{"compound": "NbP6O12", "space_group": "R-3, no. 148", "system": "biaxial ε∥ = -1.2%, (0001) plane", "method": "LDA", "average DOS within approximately ±0.4 eV of the Fermi level [states/eV per atom]": 0.266}
{"compound": "Cd2Zn3S2Te3", "space_group": "R3m", "system": "-1% biaxial strain in the (0001) plane", "method": "HSE06", "computed min. direct gap [eV]": 0.905, "total energy per atom referenced to zero strain [meV per atom]": 1.732, "half-trace of the in-plane stress tensor (compression negative) [GPa]": -0.999}
{"compound": "TiCr2Pt9", "space_group": "P4/mmm, no. 123", "method": "MACE-MPA-0 (machine-learned potential)", "E_f [eV atom⁻¹]": -0.5}
{"compound": "Mg10N4SeS3", "space_group": "P1", "method": "SCAN", "electron band mass [m_0]": 0.25}
{"compound": "YCuO3", "space_group": "Pm-3m, no. 221", "system": "fixed LaCuO3 cell", "method": "PBEsol", "average distance from each atom to its closest neighbor [angstrom]": 2.069, "mean distance d_avg of the 12 nearest atoms from the Y site [angstrom]": 2.702}
{"compound": "Y3InAlN5", "space_group": "R3m, no. 160", "method": "HSE06", "computed electronic band gap [eV]": 2.0}
{"compound": "BaSc2FeO6", "space_group": "R-3, no. 148", "method": "HSE03", "computed electronic band gap [eV]": 2.6}
{"compound": "ScB4N5", "space_group": "I-4, no. 82", "method": "r2SCAN", "mean atomic volume [Å³ per atom]": 7}
{"compound": "Cd3ZnS2Te2", "space_group": "R3m", "system": "+1% biaxial strain in the (0001) plane, other dimensions held", "method": "PBEsol", "total energy per atom referenced to zero strain [meV per atom]": 1.991, "half-trace of the in-plane stress tensor (compression negative) [GPa]": 1.129}
{"compound": "Ni4AgPdSn8", "space_group": "C2/m, no. 12", "system": "biaxial ε∥ = -3%, (001) plane", "method": "r2SCAN", "longest Ag bond length in the first coordination shell [angstrom]": 2.867, "strain component in the direction normal to (001) [%]": 3.038}
{"compound": "GePb11", "space_group": "P31m", "method": "PET-OMAD-S (machine-learned potential)", "second-order elastic constant C44 [GPa]": 8.21, "Poisson's ratio νH in the Hill approximation": 0.352, "polycrystalline longitudinal sound velocity [km/s]": 2.305, "polycrystalline shear wave velocity [km/s]": 1.101, "Debye temperature derived from elastic moduli [K]": 108.1}
{"compound": "PtPdNi2SiGe3", "space_group": "Pm, no. 6", "method": "r2SCAN", "mean atomic volume [Å³ per atom]": 14}
{"compound": "Ir3B2", "space_group": "Imma", "system": "-0.5% uniaxial strain along [001]", "method": "LDA", "average DOS within approximately ±0.2 eV of the Fermi level [states/eV per atom]": 0.361}
{"compound": "Mg2FeH6", "space_group": "Fm-3m, no. 225", "method": "PBE0", "computed electronic band gap [eV]": 4.7}
{"compound": "SrPdCuGe2", "space_group": "I-4m2, no. 119", "method": "MACE-MPA-0 (machine-learned potential)", "mean atomic volume [Å³ per atom]": 20}
{"compound": "SiGe", "space_group": "I-4m2", "method": "r2SCAN", "E_f [eV atom⁻¹]": 0.4}
{"compound": "Y3Cu4As4", "space_group": "Immm, no. 71", "method": "HSEsol", "average DOS within approximately ±0.4 eV of the Fermi level [states/eV per atom]": 0.324}
{"compound": "Zn2InSb2", "space_group": "I4/mmm, no. 139", "system": "biaxial ε∥ = -2.4%, (110) plane", "method": "r2SCAN", "mean atomic volume [Å³ per atom]": 25}
{"compound": "TiRh7", "space_group": "Fm-3m", "system": "+2% biaxial strain in the (110) plane", "method": "HSE06", "total energy per atom referenced to zero strain [meV per atom]": 17.98, "half-trace of the in-plane stress tensor (compression negative) [GPa]": 10.25}
{"compound": "NaHS", "space_group": "P4/nmm", "method": "r2SCAN+D3(BJ)", "E_f [eV atom⁻¹]": -0.8, "expt.": "NaHS (R-3m): formation enthalpy -237.23 kJ/mol (298 K)"}
{"compound": "BGa3Al3Sb7", "space_group": "R3m", "method": "PET-OMat-S+D3(BJ) (machine-learned potential)", "E_f [eV atom⁻¹]": 0.1}
{"compound": "Nb2CoCu", "space_group": "I4/mmm, no. 139", "method": "r2SCAN", "average DOS within approximately ±0.2 eV of the Fermi level [states/eV per atom]": 0.849}
{"compound": "Mo3GeSi5", "space_group": "I4mm, no. 107", "system": "biaxial ε∥ = +1%, (110) plane", "method": "r2SCAN", "unit-cell edge length a [angstrom]": 3.234, "c-axis length [angstrom]": 23.90, "volumetric mass density [g/cm3]": 6.655, "average distance from each atom to its closest neighbor [angstrom]": 2.603, "shortest Mo–neighbor distance in the first coordination shell [angstrom]": 2.606, "longest Mo bond length in the first coordination shell [angstrom]": 2.803}
{"compound": "NaLiZnTe2", "space_group": "I-4m2, no. 119", "method": "DD-RSH-CAM", "computed electronic band gap [eV]": 2.3}
{"compound": "Ba3Ag2Sb4", "space_group": "C2/m, no. 12", "method": "PBEsol", "incompressibility [GPa]": 39}
{"compound": "HfTiVN4", "space_group": "Cmc21", "method": "r2SCAN+SOC", "computed electronic band gap [eV]": 0.0}
{"compound": "rhombohedral graphite (C)", "space_group": "R-3m, no. 166", "system": "uniaxial [11-20] strain of -0.5%", "method": "non-SCC DFTB+LJ (tight binding)", "computed electronic band gap [eV]": 0.0, "expt.": "unstrained C (diamond II, Fd-3m): band gap 5.47 eV"}
{"compound": "Fe2Co2Al", "space_group": "R-3m", "method": "PBEsol", "mean atomic volume [Å³ per atom]": 11}
{"compound": "LaMnGe", "space_group": "P4/nmm", "system": "+2% uniaxial strain along [001]", "method": "LDA", "total energy per atom referenced to zero strain [meV per atom]": 0.932, "uniaxial stress (tension positive) [GPa]": 0.641}
{"compound": "Mg4Ta2O9", "space_group": "P-3, no. 147", "method": "PBEsol", "mean atomic volume [Å³ per atom]": 11, "expt.": "Mg4Ta2O9 (P-3c1): volume 10.82 Å³/atom (diffraction)"}
{"compound": "Nb2MoO8", "space_group": "Cmm2", "system": "+3% biaxial strain in the (001) plane", "method": "GW (G0W0 from PBEsol)", "computed min. direct gap [eV]": 2.804}
{"compound": "corundum-type V2O3", "space_group": "R-3c", "system": "at 3 GPa", "method": "r2SCAN", "ΔV/V [%]": -1.266}